Calculated properties

Calculations on ScTlS2 [P63/mmc] (+1% biaxial strain in the (10-10) plane) with r2SCAN yield an average volume per atom of 23.5 Å³/atom.
Calculations on CdHgZnTe3 (cadmium mercury zinc telluride) [P3m1, #156] with PBEsol+D3(BJ) yield an average volume per atom of 30.8 Å³/atom.
With PBEsol, we obtain for CdMgSeTe [P4/mmm, #123] (in the HgMgSeTe lattice) a density of electronic states g(E) within roughly 0.2 eV on either side of the Fermi level of 0.147 states/eV per atom.
With GW (G0W0@PBEsol), we obtain for ilmenite-type MgGeO3 [R-3] a computed E_gap of 6.28 eV. Experimentally, MgGeO3 (Pbca) has an optical gap of 5.68 eV (polycrystal, 295 K, diffuse reflectance).
Calculations on chalcopyrite CuAlTe2 with SevenNet-l3i5 (machine-learned potential) yield an average volume per atom of 28.0 Å³/atom.
With PBE, we obtain for willemite-II Si3N4 (+1% equibiaxial strain in (001)) an energy relative to the unstrained structure of 2.166 meV per atom and an average in-plane stress (tensile positive) of 3.670 GPa.
Calculations on Ge3Si3N8 [Pm, #6] ((010) in-plane biaxial strain of +2%, no out-of-plane cell relaxation) with PBE+D3 (remark: doubtful) yield a hole effective mass (harmonic mean over directions) of 1.678 mₑ.
With PBE, we obtain for MgCdS2 [R-3m] (-2.4% uniaxial strain along [11-20], other dimensions held) a wavenumber of the lowest-lying optical phonon at the Brillouin zone centre (negative if imaginary) of 109.6 1/cm, an average ε_∞ of 6.857 and a directionally averaged long-wavelength refractive index of 2.619.
Calculations on rock salt NaBr [Fm-3m, #225] with rSCAN yield an average volume per atom of 26.3 Å³/atom. Measurements on it find a volume of 26.64 Å³/atom (diffraction).
Calculations on PdPt3Si4 (palladium platinum silicide) [Amm2, #38] with MACE-MPA-0 (machine-learned potential) yield a wavenumber of the lowest-lying optical phonon at the Brillouin zone centre (negative if imaginary) of 76.80 1/cm.
With TASK, we obtain for cubic antiperovskite Na3OCl an electron effective mass m* of 0.46 mₑ.
Calculations on Mg7ZnO8 (magnesium zinc oxide) [Cmmm, #65] (-2.25% axial strain in the [100] direction) with PBE yield a computed direct gap E_g,dir of 4.423 eV.
Calculations on Ge3SiO8 [C2] (+1.6% biaxial strain in the (010) plane) with PET-MAD-S 1.6+D3(BJ) (machine-learned potential) yield an energy relative to the unstrained structure of 0.997 meV per atom and an average in-plane stress (tensile positive) of 0.716 GPa.
With PET-OMAD-S (machine-learned potential), we obtain for an isolated sheet of ScSbSeTe2 (remark: without LO-TO splitting) an ω_max(Γ) of 244 1/cm.
With r2SCAN, we obtain for Li3Co3RuO8 (lithium cobalt ruthenium oxide) [R-3m, #166] a maximum local spin moment of 1.490 Bohr magnetons.
Calculations on CrMn2AlN (chromium manganese aluminum nitride) [P4/mmm, #123] (in the CrMn2GaN lattice) with LDA yield a density of electronic states g(E) within roughly 0.2 eV on either side of the Fermi level of 0.964 states/eV per atom, a spin polarization around the Fermi energy of 6.78 % and a maximum local spin moment of 0.950 Bohr magnetons.
Calculations on CuGaI3Br [Cm, #8] with PBE+D3(BJ) yield a computed E_gap of 0.00 eV.
With PET-OMAD-S+D3(BJ) (machine-learned potential), we obtain for MgHg2SeTe2 [P3m1, #156] (under +0.75% shear between [0001] and [11-20]) an energy relative to the unstrained structure of 0.051 meV per atom and a σ_shear of 0.072 GPa.
Calculations on δ1-MoN with PBEsol yield a volumetric mass density of 9.240 g cm⁻³, a mean nearest-neighbour distance of 2.165 Å, an a of 2.843 Å, a lattice parameter c of 2.824 Å and a shortest interatomic distance involving Mo of 2.165 Å. When it is measured, a = 2.86, c = 2.8 Å (Bh (WC type)). When MoN (hexagonal) is measured, the density is 9.18 g/cm³ (theoretical (full) density).
With MACE-MPA-0 (machine-learned potential), we obtain for HfNiGe (hafnium nickel germanide) [F-43m, #216] a wavenumber of the lowest-lying optical phonon at the Brillouin zone centre (negative if imaginary) of 178.6 1/cm.
With r2SCAN, we obtain for RbScO2 (rubidium scandium oxide) [P6_3/mmc, #194] a computed E_gap of 4.01 eV.
Calculations on the Mo-Co compound MoCo [P-6m2, #187] with PBE yield a density of electronic states g(E) within roughly 0.2 eV on either side of the Fermi level of 1.071 states/eV per atom, a mean carrier speed at the Fermi energy of 3.723 10⁵ m/s, a spin polarization around the Fermi energy of -17.15 % and a maximum local spin moment of 0.757 Bohr magnetons.
Calculations on the Co-Fe compound Co3Fe [Pm-3m, #221] with rev-vdW-DF2 yield an average volume per atom of 10.8 Å³/atom.
With PBEsol, we obtain for an isolated sheet of MoS2 (molybdenum sulfide) (biaxial in-plane strain ε = +1.6%) an ionization energy of 5.89 eV.